PBEsol predicts that HfV<sub>3</sub>O<sub>8</sub> (C2/m) (fixed HfNb<sub>3</sub>O<sub>8</sub> cell) has a density of electronic states g(E) within roughly 0.4 eV on either side of the Fermi level of 0.584 states/eV per atom, a spin polarization around the Fermi energy of 95.48 % and a maximum local spin moment of 1.157 μ_B.

HSE06 predicts that InScO3 (R3c) has a computed band gap of 4.19 eV.

PW91 gives AgAu<sub>2</sub>N (P4/mmm) (+1% biaxial strain parallel to (001)) (remark: without LO-TO splitting) a highest Γ-point phonon frequency of 437 cm-1.

PET-OMAD-S (machine-learned potential) gives Pb<sub>4</sub>C<sub>3</sub>Ge (P-4m2) a C<sub>44</sub> of 39.07 GPa, a ν<sub>VRH</sub> of 0.309, an aggregate compressional wave velocity V<sub>P</sub> of 3.459 km s⁻¹, a transverse elastic wave velocity in the polycrystal of 1.818 km s⁻¹ and a Debye temperature from elastic wave velocities of 218.7 K.

PBE gives SnZn<sub>2</sub>Te<sub>3</sub> (I4/mmm) a density ρ of 6.536 g/cc, an average nearest-neighbor distance ⟨d<sub>NN</sub>⟩ of 2.899 Å, a cell length a of 4.254 Å, a c-axis length of 17.75 Å and an average of the 6 shortest interatomic distances from the Zn site of 2.977 Å.

PBEsol gives Mn<sub>3</sub>O<sub>4</sub> (trimanganese tetraoxide) (Fdd2) a longest center-to-vertex distance in the Mn coordination polyhedron of 1.991 Å.

PBEsol gives YAlO<sub>3</sub> (yttrium orthoaluminate) (R-3c) (remark: without LO-TO splitting) a highest Γ-point phonon frequency of 763 cm-1.

PET-OMat-S (machine-learned potential) gives double perovskite strontium magnesium molybdate (I4/m) (-1.2% uniaxial deformation along [100]) a cell volume per atom of 12.6 A^3/atom. In experiments on unstrained Sr2MgMoO6 (P-1), the volume is 12.27 Å³/atom (diffraction).